According to Stillinger-Weber (force field), CdZn₂STe₂ [#119] has a cell volume per atom of 26.9 Å³ per atom.

According to PET-OMat-S (machine-learned potential), Pd₅Ni₄ [#71] has a cell volume per atom of 13.4 Å³ per atom.

At the DFT-PBEsol level, ordered Ni₂Sn₀.₅Ge₀.₅S₄ [#216] shows a cell volume per atom of 17.0 Å³ per atom.

According to MACE-MPA-0 (machine-learned potential), Hf₄O₅ [#87] has a cell volume per atom of 12.3 Å³ per atom.

At the PET-OMAD-S (machine-learned potential) level, NaSrBi [#189] shows a cell volume per atom of 32.6 Å³ per atom.

According to WC, Hf2AgPdCu2 [I4/mmm] has a cell volume per atom of 15.8 Å³ per atom.

According to PET-OMat-S (machine-learned potential), HfZr₅FeAs₂ [#38] has a cell volume per atom of 19.3 Å³ per atom.

At the DFT-r2SCAN level, Co3Ni3GeSi5 [Pmm2] shows a cell volume per atom of 11.4 Å³ per atom.

At the TM level, ordered Ga₀.₂₅Al₀.₇₅As₀.₂₅P₀.₂₅Sb₀.₅ [#8] shows a cell volume per atom of 24.9 Å³ per atom.

At the BEEF-vdW level, HfZr₂PdNiCuAl₃ [#6] shows a cell volume per atom of 16.9 Å³ per atom.

According to DFT-PBEsol, Ba₂Cu₃NiP₈ [#115] has a cell volume per atom of 18.1 Å³ per atom.

According to DFT-r2SCAN, ordered WRu₃Si₁.₅Ge₀.₅ [#107] has a cell volume per atom of 13.3 Å³ per atom.

At the rVV10 level, Hf₂TiS₅Se [#8] shows a cell volume per atom of 22.3 Å³ per atom.

At the DFT-r2SCAN level, RuRhCoAl3 [P3m1] shows a cell volume per atom of 12.6 Å³ per atom.

At the DFT-PBEsol level, ZrRuIr₂ [#123] shows a cell volume per atom of 15.1 Å³ per atom.

According to SCAN, TiOsRuSi [F-43m] has a cell volume per atom of 13.2 Å³ per atom.

At the rev-vdW-DF2 level, La₄Sn₃PbO₄ [#107] shows a cell volume per atom of 23.4 Å³ per atom.

According to DFT-PBEsol, MnRhP [#62] has a cell volume per atom of 12.7 Å³ per atom.

According to HSE06+D3, Sb₆S₄Te₅ [#12] has a cell volume per atom of 29.0 Å³ per atom.

At the PET-OMAD-S+D3(BJ) (machine-learned potential) level, ordered GaTe₀.₂₅Se₀.₂₅S₀.₅ [#8] shows a cell volume per atom of 22.7 Å³ per atom.

At the DFT-PBEsol level, La₃RhSe₂ [#139] shows a cell volume per atom of 26.9 Å³ per atom.

At the r²SCAN+D3(BJ) level, Ce₂GeCl₂ [#164] (remark: doubtful: the cell isn't fully relaxed) shows a cell volume per atom of 28.2 Å³ per atom.

At the PET-MAD-S 1.6+D3(BJ) (machine-learned potential) level, ordered CdGeP₀.₅As₁.₅ [#5] shows a cell volume per atom of 24.1 Å³ per atom.

At the MACE-MPA-0 (machine-learned potential) level, orthorhombic CaTiO₃ [#62] shows a cell volume per atom of 11.5 Å³ per atom. Experiment gives it a volume of 11.17 Å³/atom (298 K, diffraction).